Formula & Space group & Case & Theory & Remark & E_vac − E_CBM (semilocal DFT) [eV] & Ionization potential (semilocal DFT) [eV] & lab value \\
\hline
(112)-oriented MgSeO₄ surface & Cmcm, orthorhombic & - & r2SCAN+rVV10 & about 0.3 eV less on a face of like energy & 5.03 & 8.61 & - \\
(0001)-oriented Na₂GeTeO₆ surface & P-31c, trigonal & - & r2SCAN+rVV10 & - & 1.09 & 5.10 & - \\
(010)-oriented CsBiHgTe₃ surface & Cmcm, orthorhombic & - & r2SCAN+rVV10 & about 1.6 eV more on a face of like energy & 2.43 & 3.20 & - \\
LaGaO3 & Pm-3m & (110) surface & DFT-r2SCAN & the crystal distorts in a learned potential & 2.82 & 6.71 & - \\
Ca2ZnGe2O7 & P-421m & (001) surface & DFT-r2SCAN & about 3.4 eV more on a face of like energy; a learned potential puts a cut that couldn't be used 0.15 J/m² lower; the crystal distorts in a learned potential & 0.29 & 3.98 & - \\
(010)-oriented wurtzite-derived BeSiN₂ surface & - & - & DFT-r2SCAN & - & 1.24 & 7.05 & - \\
(0001)-oriented Tl₂PbBe₂F₈ surface & R-3m, rhombohedral & - & r2SCAN+rVV10 & the crystal distorts in a learned potential & 1.59 & 6.59 & - \\
(01-12)-oriented Cs₂NaCrF₆ surface & R-3m, rhombohedral & - & r2SCAN+rVV10 & - & 0.78 & 4.41 & - \\
(010)-oriented Cs₂ZnTe₂ surface & Ibam, orthorhombic & - & r2SCAN+rVV10 & - & 0.93 & 3.53 & - \\
(100)-oriented ε-Ag₂V₄O₁₁ surface & C2/m, monoclinic & - & DFT-r2SCAN & - & 6.15 & 7.21 & - \\
(100)-oriented Ag₂SiTe₂Se surface & Cmc2₁, orthorhombic & - & r2SCAN+rVV10 & - & 4.33 & 4.99 & - \\
(001)-oriented MgHfN₂ surface & I4₁/amd, tetragonal & - & DFT-r2SCAN & - & 3.24 & 4.43 & - \\
Sr6CaZr(BO3)6 & R-3 & (3-2-12) surface & DFT-r2SCAN & about 1.8 eV less on a face of like energy & 1.32 & 6.19 & - \\
(101)-oriented ordered CuGa₀.₅Al₀.₅Se₂ surface & I-4, tetragonal & - & r2SCAN+rVV10 & - & 4.17 & 5.18 & - \\
(10-10)-oriented Ca₃Ga₃TaSi₂O₁₄ surface & P321, trigonal & - & DFT-r2SCAN & - & 3.25 & 7.98 & - \\
(001)-oriented Bi₄Ta₂O₁₁ surface & P-1, triclinic & - & DFT-r2SCAN & about 1.2 eV less on a face of like energy & 3.61 & 6.98 & - \\
(001)-oriented PtSiSb surface & Pbca, orthorhombic & - & r2SCAN+rVV10 & - & 4.86 & 5.07 & - \\
(010)-oriented perovskite CaSnO₃ surface & - & - & r2SCAN+rVV10 & from the mean of two faces 1.5 eV apart; about 1.4 eV more on a face of like energy & 2.69 & 6.00 & CaSnO3 (Pnma): ionisation energy = 8.207 eV (film, 17 nm, in situ UPS) \\
(10-14)-oriented dolomite-type SrSn(BO₃)₂ surface & - & - & r2SCAN+rVV10 & about 0.9 eV more on a face of like energy & 2.37 & 7.03 & - \\
(110)-oriented Ga₂SiTe surface & I-42d, tetragonal & - & DFT-r2SCAN & - & 3.81 & 4.92 & - \\
KInSe2 & I4/mcm & (110) surface & r2SCAN+rVV10 & about 2.3 eV more on a face of like energy & 1.52 & 3.76 & - \\
(100)-oriented Cu₂HgSiTe₂Se₂ surface & C2, monoclinic & - & r2SCAN+rVV10 & - & 4.33 & 4.56 & - \\
(001)-oriented melilite-type Ba₂CdGe₂O₇ surface & - & - & r2SCAN+rVV10 & about 2.8 eV more on a face of like energy; a learned potential puts a cut that couldn't be used 0.10 J/m² lower & 0.28 & 3.74 & - \\
(110)-oriented BeZnSi₂P₄ surface & I-4, tetragonal & - & DFT-r2SCAN & - & 4.16 & 5.73 & - \\